Within GGA-PBE, hexagonal CsNiCl$_{3}$ (caesium nickel chloride) (P6$_{3}$/mmc) is found to have a volume of 28 Å3/atom. As measured, it has a volume of 25.93 Å³/atom (100 K, diffraction).
Within r²SCAN+rVV10, orthorhombic ordered Rb$_{0.2}$K$_{0.8}$Cl (Cmmm) is found to have a volume of 35 Å3/atom.
Within r²SCAN, hexagonal BaCaCu (P6$_{3}$/mmc) is found to have a volume of 38 Å3/atom.
Within HSE, rhombohedral CdMnS$_{2}$ (R3m) is found to have a volume of 24 Å3/atom.
rhombohedral Th$_{3}$GeO$_{4}$ (R-3m) was studied in r²SCAN, where its volume equals 18 Å3/atom.
Within r²SCAN+D4, Li2Se (P63mc) is found to have a volume of 17 Å3/atom. In the lab, Li2Se (Fm-3m) shows a volume of 18.05 Å³/atom (diffraction).
hexagonal ReB (P-6m2) was studied in r²SCAN, where its volume equals 11 Å3/atom.
Ba2MgCl6 (P-31m) was studied in r²SCAN0, where its volume equals 31 Å3/atom.
monoclinic potassium chlorate(V) (P2$_{1}$/m) was studied in GGA-PBE, where its volume equals 19 Å3/atom. As measured, it has a volume of 17.05 Å³/atom (diffraction).
Within r²SCAN+rVV10, trigonal Cs$_{2}$SeO$_{3}$ (caesium selenite) (P-3m1) is found to have a volume of 24 Å3/atom.
Within r²SCAN, hexagonal Zr$_{5}$SnSb$_{3}$ (P6$_{3}$/mcm) is found to have a volume of 22 Å3/atom.
Within r²SCAN, orthorhombic Mg$_{2}$Cu$_{2}$ZnSi (Cmcm) is found to have a volume of 15 Å3/atom.
Within r²SCAN+rVV10, cubic CsTaBr$_{6}$ (cesium hexabromotantalate(V)) (F-43m) is found to have a volume of 37 Å3/atom.
orthorhombic Bi$_{2}$O$_{3}$ (bismuth sesquioxide) (Pnma) was studied in r²SCAN+D4, where its volume equals 16 Å3/atom. Experimentally, Bi2O3 (P-421c) has a volume of 16.88 Å³/atom (diffraction).
Y4AsP2 (I-42d) was studied in r²SCAN, where its volume equals 22 Å3/atom.
Within optB86b-vdW, trigonal Rh$_{4}$SbTe$_{7}$ (P3m1) is found to have a volume of 24 Å3/atom.
monoclinic Cs$_{2}$Nb$_{3}$Tc$_{3}$S$_{6}$ (Pm) was studied in r²SCAN, where its volume equals 25 Å3/atom.
Within r²SCAN+rVV10, Ba(OH)2 (Cc) is found to have a volume of 12 Å3/atom. Experimentally, Ba(OH)2 (P21/c) has a volume of 12.44 Å³/atom (200 K, diffraction).
Within GGA-PBE, rhombohedral Cs$_{2}$NaAl$_{3}$F$_{12}$ (R-3m) is found to have a volume of 15 Å3/atom. Measurements on it find a volume of 14.44 Å³/atom (diffraction).
Within r²SCAN, trigonal EuB$_{2}$O$_{3}$F$_{2}$ (P31m) is found to have a volume of 10 Å3/atom.
Within r²SCAN, cubic Nd$_{2}$ZnGa (Fm-3m) is found to have a volume of 25 Å3/atom.
Within r²SCAN, rhombohedral LiEuTi$_{2}$O$_{6}$ (R3) is found to have a volume of 12 Å3/atom.
Within GGA-PBE, ErTi2B6 (P6/mmm) is found to have a volume of 10 Å3/atom.
orthorhombic Mo$_{2}$SiS$_{6}$ (Aem2) was studied in r²SCAN+rVV10, where its volume equals 23 Å3/atom.